Simulation summary

With mBJ, we obtain for pseudocubic In₂CdSe₄ an electron effective mass of 0.21 m0. Experimentally, In2CdSe4 (P-42m) has an electron mass of 0.15 m_e (α, 300 K, thermoelectric power).
Calculations on a sheet of BiSb3Se3Te3 (-1.2% biaxial strain in its plane) with GGA-PBE yield an electron effective mass of 0.11 m0.
With GFN1-xTB (tight binding), we obtain for SnSi₅C₆ (space group P3m1) (+2.4% uniaxial strain along [0001]) an electron effective mass of 0.85 m0.
Calculations on AlInSc₂O₆ (space group R3) (+1% biaxial strain in the (0001) plane) with GGA-PBEsol yield an electron effective mass of 0.49 m0.
With GGA-PBEsol, we obtain for ZnCd₃Se₄ (space group P3m1) (-2.25% biaxial strain in the (0001) plane, other dimensions held) an electron effective mass of 0.07 m0.
Calculations on zinc blende AlP (space group F4̄3m) with GGA-PBE yield an electron effective mass of 0.32 m0.
With GGA-PBE, we obtain for AlGaLi₂O₄ (space group C222₁) (-2% biaxial strain in the (001) plane) an electron effective mass of 0.45 m0.
Calculations on SnCdSiGeO₇ (space group P1) with mBJ yield an electron effective mass of 0.40 m0.
Calculations on SnSiO₄ (space group P2) with r²SCAN yield an electron effective mass of 0.49 m0.
With GGA-PBEsol, we obtain for AlScLa₂O₆ (space group P4/mmm) an electron effective mass of 0.56 m0.
Calculations on Al8Se5S3 (space group P3m1) (on the lattice of Ga8Se5S3) with PBE+D3 yield an electron effective mass of 0.53 m0.
With mBJ, we obtain for Tl₂CO₃ (space group C2/m) (remark: doubtful) an electron effective mass of 0.55 m0.
Calculations on ZnCd₂F₆ (space group Immm) (at 6 GPa) with LDA yield an electron effective mass of 0.37 m0.
Calculations on GaAl2N3 (space group P63mc) (+1.8% shear strain between [1-100] and [0001]) with PBE+D4 yield an electron effective mass of 0.25 m0.
Calculations on GaP (space group R3̄m) (+1% biaxial strain in the (11-20) plane, other dimensions held) with PBE+D4 (remark: doubtful) yield an electron effective mass of 0.26 m0. When GaP (F-43m) is measured, the electron mass is 0.25 m_e (n-type, cyclotron mass, B along [100], pulsed-field cyclotron resonance).
With GGA-PBEsol, we obtain for WZ InP an electron effective mass of 0.05 m0. In the lab, InP (P63mc) shows an electron mass of 0.078 m_e (nanostructure, along c, magneto-photoluminescence up to 29 T).